DFT results

| formula | symmetry | system | functional | remark | magnetization M [μB per atom] | measured |
|---|---|---|---|---|---|---|
| FeC₂ | Pmmn, no. 59 | - | r2SCAN+SOC | - | 0.6 | - |
| VPtTe₄ | P-3m1, no. 164 | - | PBEsol | - | 0.3 | - |
| Sc₂VZnN | P4/mmm, no. 123 | - | HSE06 | - | 0.4 | - |
| ilmenite NiTiO3 | R-3 | - | mTASK | not the ground state | 0.4 | saturation moment per atom = 0.446 μB (in a saturating field, 1.5 K, pulsed-field magnetisation) |
| HfV₂O₄ | I4₁/amd, no. 141 | - | HISS | - | 0.0 | - |
| FeNbO₄ | Pnc2, no. 30 | - | PBEsol | not the ground state | 0.8 | - |
| MoMn₂Al | Fm-3m, no. 225 | - | LDA | - | 0.3 | - |
| VSnSSe₃ | Cm, no. 8 | - | rVV10 | doubtful: it relaxed to a cell whose proportions differ from the given one's by over 8% | 0.2 | - |
| ErFe2Si2 | I4/mmm | - | MS-B86bl | - | 0.8 | - |
| NbMoSeTe₃ | P3m1, no. 156 | biaxially strained by +3% in the (0001) plane | LDA | - | 0.0 | - |
| VCu₄ | C2/m, no. 12 | - | r2SCAN | not the ground state | 0.0 | - |
| Fe₂Ni₄MgHgN₂ | I4/mmm, no. 139 | - | HSE06 | - | 0.4 | - |
| MnZnS₂ | P-4m2, no. 115 | at the lattice parameters of MnZnSe₂ | r2SCAN+rVV10 | - | 0.0 | - |
| B2 CoSi | - | - | r2SCAN+SOC | - | 0.5 | - |
| Cu₂MnI₄ | I-42m, no. 121 | at the lattice parameters of Cu₂CoI₄ | LDA | - | 0.0 | - |
| CrTaAs2 | P-3m1 | - | r2SCAN+rVV10 | - | 0.0 | - |